1. CoGe [Pnma]: HSE06 hybrid DFT calculated E$_{gap}$ 0.00 eV [experimental value: CoGe (P213): band gap 0 eV (metallic, no gap)]
2. Tl2K2SeS [Pmc21], 1 + 1 superlattice: optB88-vdW calculated E$_{gap}$ 1.19 eV
3. Ca$_{2}$VO$_{3}$ [P$\bar{3}$m1]: PBEsol+DMFT (remark: not the ground state) calculated E$_{gap}$ 3.44 eV
4. Po$_{2}$Bi$_{2}$S, sheet, bilayer, 180° twist, Po on top of Po: r2SCAN+D4 calculated E$_{gap}$ 0.68 eV
5. AgAuO$_{2}$ [P2/m], 1:1 superlattice: r2SCAN meta-GGA median ħω of optical transitions 1.701 eV
6. MoWBC2 [Imm2], 3 + 3 superlattice: r2SCAN meta-GGA ρ$_{calc}$ 11.20 g/cm³, mean NN distance 1.881 angstrom, a 2.851 angstrom, lattice parameter b 3.261 angstrom, unit cell dimension c 30.10 angstrom
7. TaVMo$_{2}$Mn$_{2}$Ge$_{2}$ [P$\bar{4}$m2], 1:1 superlattice: DFT (PBEsol) total magnetic moment per atom 0.45 μ_B/atom
8. TaRuGe [Pnma]: PET-OMAD-S (machine-learned potential) atomic volume 15.1 Å³ per atom